We ran DFT-PBEsol on rock-salt hafnium nitride [Fm3̄m, no. 225] (-1% biaxial strain in the (001) plane) and found that its crystallographic density Dx is 14.36 g/cm³, its mean nearest-neighbour (NN) spacing is 2.223 angstrom, its min. N–1NN distance is 2.223 angstrom, its first-shell N bond distance (max.) is 2.253 angstrom and its εzz (z normal to the (001) plane) is 0.335 %. Measurements on unstrained HfN (NaCl type, Fm-3m) find a density of 13.6 g/cm³. We ran PBE+D3(BJ) on Sn2S2SeTe [P3m1] (P3m1 order with 30% unlike pairs) and found that its crystallographic density Dx is 5.610 g/cm³, its mean nearest-neighbour (NN) spacing is 2.693 angstrom, its lattice constant a is 3.799 angstrom and its lattice constant c is 24.07 angstrom. When AuCu I (+2% biaxial strain in the (001) plane) is calculated with DFT-PBE, the crystallographic density Dx is 14.32 g/cm³, the mean nearest-neighbour (NN) spacing is 2.712 angstrom and the min. Cu–1NN distance is 2.712 angstrom. When unstrained AuCu (tetra-auricupride, P4/mmm) is measured, the density is 15.03 g/cm³. We ran DFT-PBE on 2H-silver and found that its crystallographic density Dx is 10.03 g/cm³, its mean nearest-neighbour (NN) spacing is 2.931 angstrom, its lattice constant a is 2.931 angstrom, its lattice constant c is 4.801 angstrom and its shortest interatomic distance involving Ag is 2.931 angstrom. In experiments on Ag (P63/mmc), a = 2.93, c = 4.79 Å (diffraction). In experiments on Ag (Fm-3m), the density is 10490 kg/m³ (>99% pure). When wurtzite cadmium selenide [P6₃mc, no. 186] is calculated with DFT-PBE, the crystallographic density Dx is 5.325 g/cm³, the mean nearest-neighbour (NN) spacing is 2.685 angstrom, the lattice constant a is 4.388 angstrom, the lattice constant c is 7.160 angstrom and the average nearest-neighbor distance at the 4-coordinate Se site is 2.686 angstrom. As measured, it has a density of 5.66 g/cm³ (cadmoselite, wurtzite type, X-ray density) and a = 4.3, c = 7.02 Å (hexagonal, single crystal). When B82 Ni₂In is calculated with DFT-PBE, the crystallographic density Dx is 9.077 g/cm³, the mean nearest-neighbour (NN) spacing is 2.539 angstrom, the lattice constant a is 4.320 angstrom, the lattice constant c is 5.257 angstrom and the average nearest-neighbor distance at the 11-coordinate In site is 2.696 angstrom. In the lab, it shows a = 4.179, c = 5.131 Å (β, Ni2In type). When ordered In₀.₈Al₀.₂Sb [Cm, no. 8] is calculated with DFT-PBE, the crystallographic density Dx is 5.179 g/cm³, the mean nearest-neighbour (NN) spacing is 2.802 angstrom, the lattice constant a is 15.35 angstrom, the lattice constant b is 4.632 angstrom, the lattice constant c is 11.34 angstrom and the conventional-cell β is 119.5 °. When ordered Sc₀.₇₅Ga₀.₂₅N [C2/m, no. 12] is calculated with DFT-r2SCAN, the crystallographic density Dx is 4.914 g/cm³, the mean nearest-neighbour (NN) spacing is 2.198 angstrom, the lattice constant a is 10.38 angstrom, the lattice constant b is 3.143 angstrom, the lattice constant c is 5.470 angstrom and the conventional-cell β is 99.11 °.